DFT results

GW (G0W0@r2SCAN) predicts that magnesium tantalate (#12) has a calculated band gap of 6.68 eV. In experiments on MgTa2O6 (P42/mnm), the band gap is 4.28 eV (absorption edge in optical transmission).

rVV10 predicts that a two-dimensional crystal of VSCl (#12) (1 layer thick) has a cleavage energy of 0.36 J/m2.

OFR2 predicts that a Mg$_\text{Ag}$ center (next to 10 Ag and 2 Al) in AlAg$_2$ (#10) (1 of 16 replaced) (remark: doubtful: it includes the strain energy of another functional's geometry) has a substitution energy of -0.32 eV.

r2SCAN meta-GGA predicts that a Si$_\text{B}$ center in AgBa$_2$B$_2$O$_6$ (#12) (1 of 6 replaced) has a substitution energy of -0.19 eV.

DFT (PBEsol) gives Pb$_2$SrCs$_2$Se$_4$ (#12) a hole mass (harmonic mean over directions) of 0.952 m_e, a shear modulus (Hill average) of 9.53 GPa, a Young's modulus (Hill average) of 24.59 GPa, a Poisson's ratio (Hill average) of 0.291 and a longitudinal speed of sound in a polycrystal of 2.388 km/s.

MACE-MPA-0 (machine-learned potential) predicts that RhCa$_3$Sr (#2) has a volume of 36.1 Å³/atom.

OFR2 predicts that a neutral O$_\text{i}$ center in Zn$_7$Ta (#225) (32-atom supercell) has a density of states within about 0.4 eV of the Fermi level of 0.359 states/eV per atom.

MS2 gives Sr2LaMg3Pd6Hg3 (F222) (remark: doubtful: it includes the strain energy of another functional's geometry) a formation energy of -0.54 eV/atom.